Calculated properties

SnZn$_{4}$Se$_{4}$Te (space group R3m, no. 160) by PBE → theoretical energy band gap 0.66 eV
Mg3Cd2O5 (space group I4/mmm) by SevenNet-l3i5 (machine-learned potential) → heat of formation -1.91 eV atom⁻¹
Zn$_{2}$HgCdS$_{4}$ (space group P3m1, no. 156) by SevenNet-0 (machine-learned potential) → elastic stiffness c44 17.29 GPa, isotropic Poisson ratio (VRH) 0.343, aggregate compressional wave velocity V$_{P}$ 4.021 km/s, v$_{t}$ (polycrystal) 1.967 km/s, Debye temperature Θ$_{D}$ from the average sound velocity 230.3 K
CoAl$_{3}$ (space group Imm2, no. 44) by PBEsol → electronic density of states near the Fermi level (within about 0.2 eV) 0.344 states/eV per atom, average band velocity magnitude at E$_{F}$ 4.542 10⁵ m/s
AlGa$_{5}$As$_{6}$ (space group P3m1, no. 156), under uniaxial strain of -0.8% in the [1$\bar{1}$00] direction by PET-OMAD-S (machine-learned potential) → elastic strain energy 0.420 meV/atom, σ (uniaxial, tension positive) -0.762 GPa
ZrMoN$_{2}$ (space group P$\bar{6}$m2, no. 187) by PBE → lowest zone-center optical phonon frequency (negative if imaginary) 123.9 cm-1
TaSi$_{7}$C$_{4}$Ge$_{4}$ (space group P3m1, no. 156) by rev-vdW-DF2 → electronic density of states near the Fermi level (within about 0.4 eV) 0.282 states/eV per atom
AlB3N4 (space group P-4m2), +1.5% biaxial strain in the (110) plane by r2SCAN → volume 7.1 Å³ per atom
KNa7Ni2O6 (space group C2/m) by PBE+U → unit-cell edge length a 10.92 Å, b 4.344 Å, c-axis lattice parameter 10.76 Å, β (conventional cell) 92.20 degrees
WMo7N8 (space group Cm), -3% biaxial strain in the (010) plane by r2SCAN → volume 9.8 Å³ per atom
bismuth chloride, free-standing 2D crystal by HSE06 → theoretical direct band gap 4.335 eV
rutile-type zirconia (space group P4$_{2}$/mnm, no. 136) by PBE → G$_{VRH}$ 92.71 GPa, Hill Young's modulus E$_{H}$ 240.3 GPa, elastic stiffness c11 240.7 GPa, elastic stiffness c12 166.8 GPa, elastic stiffness c13 137.9 GPa [experimental value: ZrO2 (monoclinic, P21/c): shear modulus 97 GPa (polycrystal, extrapolated to zero porosity); ZrO2 (phase not stated): Young's modulus 200 GPa (structural ceramic)]
Zn$_{3}$HgS$_{3}$Te (space group Cm, no. 8), under uniaxial strain of -0.75% in the [001] direction by HSE06+D3(BJ)-ATM → theoretical direct band gap 0.989 eV
zinc-blende GaN (space group F-43m) by PET-OMat-S (machine-learned potential) → G$_{VRH}$ 106.0 GPa, Hill Young's modulus E$_{H}$ 262.1 GPa, elastic stiffness c11 252.8 GPa, elastic stiffness c12 121.8 GPa, elastic stiffness c44 146.5 GPa, isotropic Poisson ratio (VRH) 0.236 [experimental value: C11 285 GPa (4.7 K, picosecond acoustics); GaN (F-43m): Young's modulus 293 GPa (film, Berkovich nanoindentation), C12 149 GPa (film, 515 nm, 295 K, surface Brillouin scattering), C44 157.7 GPa (film, 515 nm, 295 K, surface Brillouin scattering); GaN (P63mc): shear modulus 123 GPa (isotropic average of measured elastic constants), Poisson's ratio 0.18 (single crystal, 298 K)]
zirconium tetrachloride (space group P2/c, no. 13), +2.4% biaxial (010) strain at constant perpendicular cell length by PET-MAD-S 1.6+D3(BJ) (machine-learned potential) → elastic strain energy 2.990 meV/atom, half-trace of the in-plane stress tensor (compression negative) 0.659 GPa
HfN (space group P-6m2) by PET-OMAD-S (machine-learned potential) → volume 11.7 Å³ per atom [experimental value: HfN (Fm-3m): volume 11.53 Å³/atom (diffraction)]
PbGe4 (space group I-4m2), +2.4% biaxial strain in the (001) plane by r2SCAN (remark: doubtful) → electronic density of states near the Fermi level (within about 0.2 eV) 0.081 states/eV per atom
tin dioxide (space group P3$_{2}$21, no. 154) by PET-OMat-S (machine-learned potential) → B$_{0}$ 14 GPa [experimental value: SnO2 (cassiterite (rutile structure), P42/mnm): bulk modulus 212.3 GPa (298 K, adiabatic)]
Ba4CaO5 (space group I4/mmm), +1.6% biaxial strain in the (100) plane by PBE → m$_{h}$* (harmonic average over directions) 1.121 m_e, elastic strain energy 3.555 meV/atom, half-trace of the in-plane stress tensor (compression negative) 1.784 GPa
scheelite-type NaO$_{4}$I (space group I4$_{1}$/a, no. 88) by PET-OMAD-S+D3(BJ) (machine-learned potential) → volume 13.8 Å³ per atom [experimental value: volume 14.18 Å³/atom (diffraction)]
Ru$_{2}$NbSr$_{3}$O$_{9}$ (space group Cmmm, no. 65), (001)-plane biaxial strain: +1% by PBE → unit-cell edge length a 5.704 Å, b 17.14 Å, c-axis lattice parameter 3.979 Å, volumetric mass density 5.994 g cm⁻³, mean NN distance 2.147 Å, shortest O nearest-neighbour distance 1.986 Å
bismuth ferrite (space group R3c, no. 161), (10$\bar{1}$0)-plane biaxial strain: -1% by PBEsol → magnetic moment 0.54 μB per atom [experimental value: BiFeO3 (perovskite): saturation moment per atom 0.01 μB (in a saturating field, 5 K, weak ferromagnetism of canted antiferromagnet, epitaxial film, SQUID magnetometry)]
AlTi$_{4}$N$_{3}$ (space group P6$_{3}$/mmc, no. 194), under uniaxial strain of +1.5% in the [0001] direction by GFN1-xTB (tight binding) → volume 10.3 Å³ per atom [experimental value: unstrained AlTi4N3 (P63/mmc): volume 11.33 Å³/atom (diffraction)]
spinel hafnium(IV) nitride by PET-OMat-S+D3(BJ) (machine-learned potential) → volume 13.1 Å³ per atom [experimental value: Hf3N4 (I-43d): volume 10.75 Å³/atom (diffraction)]
GaMnCu$_{2}$Se$_{4}$ (space group I$\bar{4}$, no. 82), (001)-plane biaxial strain: +1.6% by PBE → lattice strain Δd/d$_{0}$ of the (001) planes -2.130 %
2H-niobium diselenide, (0001)-plane biaxial strain: -0.5% by GFN1-xTB (tight binding) (remark: doubtful: it relaxed to a cell whose proportions differ from the given one's by over 8%) → electronic density of states near the Fermi level (within about 0.2 eV) 1.429 states/eV per atom, elastic strain energy 0.126 meV/atom, half-trace of the in-plane stress tensor (compression negative) -0.554 GPa
chalcopyrite magnesium silicon nitride by PBEsol (remark: without LO-TO splitting) → ω$_{max}$(Γ) 866 cm-1 [experimental value: MgSiN2 (wurtzite-derived orthorhombic, Pna21): highest zone-centre phonon 1026 cm⁻¹ (powder, Raman)]
Au$_{3}$Pd (space group P$\bar{6}$m2, no. 187) by r2SCAN+rVV10 → elastic stiffness c13 127.2 GPa, elastic stiffness c33 223.8 GPa, elastic stiffness c44 22.06 GPa, isotropic Poisson ratio (VRH) 0.411, aggregate compressional wave velocity V$_{P}$ 3.507 km/s, v$_{t}$ (polycrystal) 1.363 km/s
Ba2ZrSnO6 (space group P4/mmm) by PBE → volume 14.9 Å³ per atom
Ti$_{4}$HfSe$_{10}$ (space group P$\bar{3}$m1, no. 164), (0001)-plane biaxial strain: -1.6% by PBE (remark: doubtful: the average over energy may be far from the value at the Fermi level itself, and can even change the other way) → electronic density of states near the Fermi level (within about 0.4 eV) 0.299 states/eV per atom
CrVO4-type PVO$_{4}$ (space group Cmcm, no. 63), (001)-plane biaxial strain: -2.25% by r2SCAN → magnetic moment 0.33 μB per atom
boron nitride, free-standing 2D crystal, +2% in-plane biaxial strain by r2SCAN (remark: without LO-TO splitting) → ω$_{max}$(Γ) 1254 cm-1